## CsCl-type YSb (space group Pm-3m)
PBEsol results
volume: 26.3 Å³ per atom
measured: YSb (Fm-3m): volume = 29.28 Å³/atom (diffraction)

## triclinic C9H5N (space group P-1), -0.75% (001) biaxial strain
HSE06+D3(BJ) results
calculated smallest direct gap: 3.874 eV
hole mass (harmonic mean over directions): 3.536 m_e

## cubic Mg4Ta4FeRu3Ni4 (space group P-43m)
PBEsol results
density of states within about 0.4 eV of the Fermi level: 0.673 states/eV per atom

## tetragonal Sr2RhMnN (space group P4/mmm)
HSE06 results
calculated band gap: 0.00 eV

## Ti3SSe5 (space group Cm)
MGGAC results
density of states within about 0.2 eV of the Fermi level: 0.118 states/eV per atom

## orthorhombic Ti2FeCo2 (space group Immm), uniaxially strained by +2% along [001], zero transverse strain
PBEsol+DMFT results
calculated band gap: 0.00 eV

## monoclinic C2I4O2Pt2 (space group C2/c), -0.75% (001) biaxial strain
r2SCANh results
calculated band gap: 2.43 eV

## triclinic C16H4Cl4N4 (space group P-1), pressure: 1.5 GPa
r2SCAN+D3(BJ) results
remark: doubtful
hole mass (harmonic mean over directions): 1.519 m_e